Simulation summary

tetragonal Pb2NiN2 [I4/mmm, No. 139], under 8 GPa pressure by rev-vdW-DF2 → average volume per atom 15.4 Å³ per atom
Th2S3-type Ti2O3, biaxial ε∥ = +3%, (001) plane by GGA-PBE → a 8.115 angstrom, lattice parameter b 2.939 angstrom, lattice constant c 8.013 angstrom, ρ 4.997 g/cm3, average nearest-neighbour interatomic distance 2.046 angstrom, smallest first-neighbour distance of oxygen 2.012 angstrom; vs measured: Ti2O3 (Pnma): a = 7.825, b = 2.851, c = 8.097 Å (powder, X-ray diffraction, on the paper's own axes); unstrained Ti2O3 (trigonal, R-3c): density = 4.6 g/cm³
hexagonal MgSiN2 [P-6m2, No. 187] by PBE+D3(BJ) → calculated Eg (direct) 0.726 eV; vs measured: MgSiN2 (Pna21): smallest direct gap = 6.35 eV (film, optical transmittance)
tetragonal BaPbSr2Hf4O12 [I4/mmm, No. 139], under 15 GPa pressure by PET-MAD-S 1.6+D3(BJ) (machine-learned potential) → average volume per atom 13.0 Å³ per atom
orthorhombic Ag3Co [Imm2, No. 44] by MACE-MPA-0 (machine-learned potential) → softest optical mode frequency at q = 0 (negative if unstable) 62.21 1/cm
orthorhombic MnOTe [Imm2, No. 44], under biaxial strain of +2% in the (001) plane, other dimensions fixed by GGA-PBEsol → magnetization M 0.00 μB per atom
rocksalt VN [Fm-3m, No. 225], at the lattice parameters of VC by GGA-PBEsol → near-Fermi-level density of states (DOS, window half-width ≈ 0.2 eV) 0.866 states/eV per atom, mean carrier speed at the Fermi energy 4.288 10⁵ m/s, Hill shear modulus 158.6 GPa, E_Hill 405.3 GPa, stiffness matrix element C11 596.5 GPa, stiffness matrix element C12 157.8 GPa; vs measured: VN (cubic, Fm-3m): C11 = 537 GPa (epitaxial single-crystal film on MgO(001), 2.6 um thick, SAW velocity directional variation), C12 = 121 GPa (epitaxial single-crystal film on MgO(001), 1.2 um thick, SAW velocity directional variation); unstrained VN (NaCl type, Fm-3m): shear modulus = 142 GPa, Young's modulus = 357 GPa
hexagonal Tl [P63/mmc, No. 194], biaxial ε∥ = +1%, (0001) plane by r²SCAN (remark: doubtful: the k-mesh, or the interpolation on it, may be too coarse; without LO-TO splitting) → highest optical phonon frequency at Γ 84 1/cm
tetragonal BiPb2NbO6 [P4/mmm, No. 123] by GGA-PBE → E_form -1.43 eV/atom
monoclinic IrPt4Al7 [P2/m, No. 10], under 16 GPa pressure by GGA-PBE → a 5.060 angstrom, lattice parameter b 4.151 angstrom, lattice constant c 9.267 angstrom, ρ 10.18 g/cm3, average nearest-neighbour interatomic distance 2.435 angstrom, smallest first-neighbour distance of platinum 2.407 angstrom
orthorhombic GeTiO4 [Cmmm, No. 65] by HSE → calculated Eg (direct) 2.891 eV
monoclinic Ag3Cu3Sn2 [Pm, No. 6], uniaxial strain ε = +3% along [100] by GGA-PBE (remark: doubtful: the k-mesh, or the interpolation on it, may be too coarse) → near-Fermi-level density of states (DOS, window half-width ≈ 0.2 eV) 0.277 states/eV per atom
Li4NbO4 [I4/m] by GGA-PBEsol → average volume per atom 10.5 Å³ per atom
Ag2SnTe3 [Cc] by MACE-MPA-0 (machine-learned potential) → Hill shear modulus 8.52 GPa, E_Hill 23.52 GPa, Poisson's ratio from the Hill-averaged bulk and shear moduli 0.380, aggregate compressional wave velocity VP 2.765 km/s, transverse wave speed cT in a polycrystalline solid 1.216 km/s, elastic-constant Debye temperature TD 125.6 K
CoNi7Si4 [P-3m1], at 5 GPa by BLYP → near-Fermi-level density of states (DOS, window half-width ≈ 0.4 eV) 0.550 states/eV per atom
monoclinic In6GaAlN8 [Pm, No. 6] by GGA-PBE → smallest first-neighbour distance of aluminum 1.886 angstrom, maximum first-shell Al–neighbour separation r_max 2.050 angstrom
monoclinic GaAl2As2Sb [Cm, No. 8] by GGA-PBEsol → E_form -0.25 eV/atom
trigonal In3GaSe3S [P3m1, No. 156], under 4 GPa pressure by HSEsol → calculated band-gap energy 1.38 eV
trigonal ZrPt3SSe7 [P3m1, No. 156], at the lattice parameters of TiPt3SSe7 by PBE+D3(BJ) → average nearest-neighbour interatomic distance 2.529 angstrom, ⟨dNN⟩ (Zr site, 6-fold coordination) 2.628 angstrom
rhombohedral NaAgCl2 [R-3m, No. 166] by GGA-PBE → E_form -1.13 eV/atom
tetragonal TaSi5Ge6 [P-4m2, No. 115], under 4 GPa pressure by GGA-PBEsol → a 3.842 angstrom, lattice constant c 16.95 angstrom, ρ 5.025 g/cm3, average nearest-neighbour interatomic distance 2.373 angstrom, smallest first-neighbour distance of germanium 2.358 angstrom, maximum first-shell Ge–neighbour separation r_max 2.509 angstrom
orthorhombic ordered PtSi0.5Ge0.5 [Pmc21, No. 26], uniaxial strain ε = +0.75% along [100] by GGA-PBEsol → average volume per atom 15.6 Å³ per atom
PtH4 [I41md], -2% biaxial strain in the (001) plane by GGA-PBEsol → average volume per atom 7.7 Å³ per atom
CsLiTa2O6 [Amm2], on the lattice of RbLiTa2O6 by GGA-PBE → average nearest-neighbour interatomic distance 2.023 angstrom, ⟨dNN⟩ (Cs site, 12-fold coordination) 2.927 angstrom